{"compound": "Mg4Rh3Zn", "space_group": "I4/mmm", "method": "r²SCAN", "ρ_calc [g/cm³]": 6.49, "energy relative to the most stable decomposition products [meV atom⁻¹]": 14, "cohesive energy [eV atom⁻¹]": 3.53, "Fermi-level density of states [per eV per atom]": 0.26}
{"compound": "gamma''-NbNi3", "method": "r²SCAN", "shear elastic modulus [GPa]": 96, "E [GPa]": 254}
{"compound": "BaMg2O3", "space_group": "P-3m1", "method": "r²SCAN", "mean atomic volume [Å³/atom]": 12.7}
{"compound": "orthorhombic SiAs2", "space_group": "Pbam", "method": "r²SCAN+rVV10", "mean atomic volume [Å³/atom]": 23.3, "observed": "SiAs2 (Pa-3): volume = 18.21 Å³/atom (diffraction)"}
{"compound": "rocksalt yttrium monocarbide", "system": "NM calculation", "method": "r²SCAN", "mean atomic volume [Å³/atom]": 16.5}
{"compound": "lithium tungstate-IV", "space_group": "C2/c", "method": "G0W0 with the Bethe-Salpeter equation (from r²SCAN)", "remark": "estimated for the indirect exciton, with the direct one at 4.53 eV", "theoretical optical energy gap from BSE on top of G0W0 [eV]": 4.41, "observed": "Li2WO4 (R-3): optical gap = 4.1 eV (direct-transition Tauc fit, Kubelka-Munk Tauc plot)"}
{"compound": "CeMnTeO6", "space_group": "P-31c", "method": "r²SCAN+U", "bulk modulus B [GPa]": 152}
{"compound": "Hf2Se3", "space_group": "Cc", "system": "(001) surface", "method": "r²SCAN", "ΔE_ads of undissociated H2 at the r²SCAN level [eV]": -0.33}
{"compound": "Cu18Sc17InO36", "space_group": "P-3m1", "method": "r²SCANh", "mean atomic volume [Å³/atom]": 12.7}
{"compound": "HgZnGe2Sb4", "space_group": "I-4", "method": "r²SCAN+rVV10", "formation energy from the elements [eV atom⁻¹]": 0.04}
{"compound": "Pt3Sr2(010) surface", "space_group": "Cmce", "method": "r²SCAN", "WF [eV]": 2.64}
{"compound": "B3ErMo", "space_group": "P21/m", "method": "r²SCAN", "remark": "4f moments left out", "magnetic moment per atom [μB/atom]": 0.00}
{"compound": "Ga2NiZr6(11-20) surface", "space_group": "P-62m", "method": "the study of adsorption in HSE06 (starting from r²SCAN's structures)", "HSE06 ΔE_ads(H) [eV]": -1.31, "HSE06 ΔE_ads(N) [eV]": -3.39, "ΔΔE_ads(H − N) from HSE06 hybrid DFT [eV]": 2.08}
{"compound": "Cl24Rh7Se36V", "space_group": "P1", "method": "r²SCAN+rVV10", "remark": "the magnetic order is undecided", "magnetic moment per atom [μB/atom]": 0.03}
{"compound": "Fe7N2Pt(001) surface", "space_group": "P4/mmm", "system": "slab: large", "method": "r²SCAN", "adsorption energy E_ads of O at the r2SCAN level [eV]": -0.185}
{"compound": "Cr2GaN MAX phase", "method": "r²SCAN", "mean atomic volume [Å³/atom]": 11.6}
{"compound": "Ag3AuS2(11-20) surface", "space_group": "R-3m", "method": "r²SCAN", "remark": "perhaps lowered by a distortion", "specific surface energy [J/m^2]": 0.22}
{"compound": "AgI3In2(001) surface", "space_group": "Pnma", "method": "r²SCAN+rVV10", "specific surface energy [J/m^2]": 0.22}
{"compound": "Cs3HSe2", "space_group": "P21/c", "method": "HSE06", "theoretical electronic band gap [eV]": 2.75}
{"compound": "Ag2BaGeTe4(100) surface", "space_group": "I-42m", "method": "r²SCAN", "ionisation energy [eV]": 4.90}
{"compound": "Hf8C3N5", "space_group": "I4/mmm", "system": "(110) surface", "method": "r²SCAN", "remark": "on the Hf4CN3 side of (110), next to C and Hf", "r2SCAN H2(g) dissociative chemisorption barrier [eV]": 0.292, "r2SCAN E_act for H2_ads dissociation [eV]": 0.44, "transition-state energy E_TS for dissociative adsorption of H2 (r²SCAN) [eV]": 0.29, "r2SCAN dissociative adsorption energy of H2 (adjacent fragments) [eV]": -0.09}
{"compound": "N2SnTi3", "space_group": "P63/mmc", "method": "PBEsol", "mean surface energy of the equilibrium morphology [J/m^2]": 1.53, "proportion of the equilibrium particle surface occupied by the dominant facet type [%]": 54.6, "particle flatness (Wulff model)": 1, "Wulff shape elongation": 1.2, "sphericity of the Wulff shape": 0.94, "formation energy at a particle size of 5 nm [eV atom⁻¹]": -1.283}
{"compound": "O3-NaRhO2", "space_group": "R-3m", "method": "r²SCAN", "magnetic moment per atom [μB/atom]": 0.00}
{"compound": "Sr2LaGaO5", "space_group": "Ima2", "method": "HSE06", "formation energy from the elements [eV atom⁻¹]": -2.80}
{"compound": "anticotunnite lithium oxide", "system": "point defect N_O", "method": "r²SCAN, against HSE06's band edges", "donor level below the CBM [eV]": 6.11, "ionization energy of the deepest defect level, measured from the nearer band edge [eV]": 2.66, "acceptor transition level relative to the valence band maximum [eV]": 2.66, "defect capture barrier E_b (classical) [eV]": 2.69, "E_peak of the acceptor emission [eV]": 3.62}
{"compound": "AgAsGa2Se2", "space_group": "I-4m2", "method": "r²SCANh", "formation energy from the elements [eV atom⁻¹]": -0.53}
{"compound": "In2MoO6", "space_group": "P321", "system": "ion: O, by: vacancy, directions: 1", "method": "r²SCAN+U+rVV10 (on a learned potential's structures, which DFT didn't relax again where its forces were small, with any size correction from that potential's own relaxations)", "remark": "here with no correction for the supercell's size", "activation energy for oxygen migration by the vacancy mechanism along the most favourable path [eV]": 1.33}
{"compound": "As2Ba2Sn", "space_group": "P21/c", "method": "r²SCAN+rVV10", "ρ_calc [g/cm³]": 5.44, "energy relative to the most stable decomposition products [meV atom⁻¹]": 12, "cohesive energy [eV atom⁻¹]": 3.91}
{"compound": "Gd3Pd5", "space_group": "Cmcm", "method": "PBEsol", "mean surface energy of the equilibrium morphology [J/m^2]": 1.317, "proportion of the equilibrium particle surface occupied by the dominant facet type [%]": 30, "particle flatness (Wulff model)": 1.03, "Wulff shape elongation": 1.03, "sphericity of the Wulff shape": 0.97, "formation energy at a particle size of 5 nm [eV atom⁻¹]": -0.666}
{"compound": "MgNSc2", "space_group": "P63/mmc", "method": "PBEsol", "formation energy from the elements [eV atom⁻¹]": -1.05}
{"compound": "Mn3Zn5", "space_group": "Cmmm", "method": "r²SCAN", "remark": "the magnetic order is undecided", "maximum atomic magnetic moment μ_max [μ_B]": 3.74, "J_s [T]": 0.38, "modulus of the electron spin polarization P(E_F) [%]": 12, "E(lowest non-FM order) − E(FM) [meV per magnetic atom]": -1}
{"compound": "CaCd3Mg8S12", "space_group": "P1", "method": "r²SCANh", "mean atomic volume [Å³/atom]": 23.9}